First-principles data

Calculations on Ba2PbSn3O9 [#123] (P = 2.5 GPa) with mBJ yield a computed energy gap of 2.9 eV.
Calculations on TlH2F [#123] with DFT-HSE06 yield a computed energy gap of 0.0 eV.
Calculations on ordered NiGe0.5Si0.5 [#26] (uniaxially strained by -0.5% along [010]) with DFT-PBEsol yield a computed energy gap of 0.0 eV.
With DFT-PBE, we obtain for CaLa2HfZn4 [#166] (uniaxially strained by +1% along [0001]) a computed energy gap of 0.0 eV.
Calculations on CsRbZrF6 [#164] (+1.5% axial strain along [1-100] at fixed cross-section) with HSE06@PBE yield a computed energy gap of 9.5 eV.
Calculations on HfTi3O8 [C2/m] with HSE06+D3(BJ)-ATM yield a computed energy gap of 3.4 eV.
With DFT-PBEsol, we obtain for HfSSe [#8] (remark: doubtful: the gap is so narrow that the bands may be crossed or inverted) a computed energy gap of 0.1 eV.
With r²SCAN+D3(BJ), we obtain for Sn2S2SeTe [#156] (uniaxially strained by -1% along [0001]) a computed energy gap of 0.0 eV.
Calculations on VSn3S7Se [#156] (-1% biaxial strain parallel to (0001)) with DFT (LDA) yield a computed energy gap of 0.0 eV.
With rev-vdW-DF2, we obtain for rock-salt YAs (cell parameters taken from YP) a computed energy gap of 0.0 eV.
With DFT-PBEsol, we obtain for Gd2GaAlO6 [#8] a computed energy gap of 2.7 eV.
Calculations on MgZnNI [R3m] with HSE06+D3(BJ) yield a computed energy gap of 0.2 eV.
With DFT-PBEsol, we obtain for Hf3W3Zr2C4 [#156] (+3.6% biaxial strain parallel to (0001)) a computed energy gap of 0.0 eV.
Calculations on Cd6S2Se3Te [P31m] (+2.4% uniaxial strain along [0001], other dimensions held) with HSE06@PBE yield a computed energy gap of 1.5 eV.
With DFT-PBEsol, we obtain for ordered Cd0.5Zn2.5As2 [#111] (cell parameters taken from CdZn5P4) a computed energy gap of 0.0 eV.
Experimentally, Zr2CS (P63/mmc) has a band gap of 0 eV (211 MAX phase, hexagonal, metallic, no gap). With DFT-r2SCAN, we obtain for Zr2CS MAX phase [P63/mmc] a computed energy gap of 0.0 eV.